Computed values

Calculations on Hf2MnS4 in Fd-3m with DFT (r2SCAN) yield a compression modulus of 91 GPa.

Experiment gives Li2O (Fm-3m) a highest zone-centre phonon of 520 cm⁻¹ (antifluorite, powder, Raman spectroscopy). Calculations on α-Li2O with DFT (r2SCAN) (remark: without LO-TO splitting) yield a highest optical phonon frequency at Γ of 541 cm-1.

Calculations on Ni2FeMo3N in Fd-3m with DFT (r2SCAN) yield a modulus of rigidity (G) of 120 GPa and a Young's modulus of 311 GPa.

Calculations on CuLi2Sb in F-43m with DFT (PBEsol) yield a net spin moment of 0.00 μB per atom.